DFT results

- As1 Bi2 S2 (space group C2/m), (010)-oriented surface, 6.1 Å thick layer: HISS calculated smallest valence-to-conduction band gap at the same k-point 1.159 eV
- S3 Sb1 Y1 (space group P2_1/m), (010)-oriented surface, 6.1 Å thick layer: hybrid DFT (HSE06) calculated smallest valence-to-conduction band gap at the same k-point 1.867 eV
- GeS2 (space group Fdd2): vdW-DF3-opt2 calculated smallest valence-to-conduction band gap at the same k-point 2.269 eV
- In3Ga2P5 (space group C2): DFT (r2SCAN) calculated smallest valence-to-conduction band gap at the same k-point 1.454 eV
- Al2 In1 Sb3 (space group Cc), (010)-oriented surface, 6.7 Å thick layer: r2SCAN+D3(BJ) calculated smallest valence-to-conduction band gap at the same k-point 0.623 eV
- fergusonite LaNbO4 (space group C2/c): DFT-PBEsol calculated smallest valence-to-conduction band gap at the same k-point 3.811 eV; vs experimental value: optical gap = 4.35 eV (from a fit that allows for excitons, at an unstated temperature, by diffuse reflectance, on a powder)
- CuBSSe (space group Cc), (010) surface, 10.8 Å film: HISS calculated smallest valence-to-conduction band gap at the same k-point 2.804 eV
- ordered Ga0.2Al0.8N (space group I-4), (100)-oriented surface, 13.9 Å thick layer: TASK calculated smallest valence-to-conduction band gap at the same k-point 1.995 eV
- Bi1 F1 O3 S1 (space group P2_1/m), (010)-oriented surface, 3.5 Å thick layer: hybrid DFT (HSE06) calculated smallest valence-to-conduction band gap at the same k-point 3.239 eV
- Se2 Si1 (space group P-4m2), sheet, 3-layer-thick film: HSE06+D3 calculated smallest valence-to-conduction band gap at the same k-point 2.201 eV, directional harmonic mean hole mass ⟨1/mh*⟩⁻¹ 0.502 m_0
- Hg2 Mg1 Se3 (space group Imm2), (010)-oriented surface, 12.9 Å thick layer: HSEsol calculated smallest valence-to-conduction band gap at the same k-point 1.551 eV
- NaLi2AgI4 (space group I-42m), (100) surface, 13.2 Å film: DFT (LDA) calculated smallest valence-to-conduction band gap at the same k-point 2.529 eV
- H6 Li1 Rb2 Rh1 (space group P-3m1), (11-20)-oriented surface, 5.9 Å thick layer: r2SCAN+D3(BJ) calculated smallest valence-to-conduction band gap at the same k-point 3.248 eV
- LiAlSe2 (space group Pna21), (010) surface, 12.4 Å film: DFT-PBEsol calculated smallest valence-to-conduction band gap at the same k-point 2.919 eV; vs experimental value: bulk LiAlSe2 (Pna21): band gap = 3.6 eV (powder, optical band gap)
- Ba5 P4 (space group Cmce), (001)-oriented surface, 4.2 Å thick layer: HSE12s calculated smallest valence-to-conduction band gap at the same k-point 0.813 eV
- In1 Sb5 Se4 Te5 (space group Cm), sheet, 2-layer-thick film: sX-LDA calculated smallest valence-to-conduction band gap at the same k-point 0.661 eV
- Al1 As2 Ga2 N1 (space group Cm), (010)-oriented surface, 3.7 Å thick layer: HISS calculated smallest valence-to-conduction band gap at the same k-point 3.440 eV
- Ag2SnTiS4 (space group Pmn21), (010) surface, 13.1 Å film: DFT-PBEsol calculated smallest valence-to-conduction band gap at the same k-point 1.013 eV
- Pb1 S1 Sn1 Te1 (space group P2_1/m), (010)-oriented surface, 4.3 Å thick layer: GW (G0W0@r2SCAN) calculated smallest valence-to-conduction band gap at the same k-point 2.552 eV
- Al2 As3 In1 (space group Cc), (010)-oriented surface, 18.5 Å thick layer: r2SCAN+D4 calculated smallest valence-to-conduction band gap at the same k-point 1.784 eV
- O4 Sn1 Zr1 (space group I-4m2), (100)-oriented surface, 4.0 Å thick layer: HISS+SOC calculated smallest valence-to-conduction band gap at the same k-point 5.451 eV
- Ga1 Pt2 Sb1 Ti2 (space group I-42d): TASK calculated smallest valence-to-conduction band gap at the same k-point 1.063 eV
- O3 Pb1 Zr1 (space group P2_1/c), (001)-oriented surface, 11.3 Å thick layer: r2SCAN+rVV10 calculated smallest valence-to-conduction band gap at the same k-point 3.536 eV
- Bi4 S2 Sb2 Te7 (space group P1), sheet, 2-layer-thick film: HSE06+D3(BJ) calculated smallest valence-to-conduction band gap at the same k-point 0.836 eV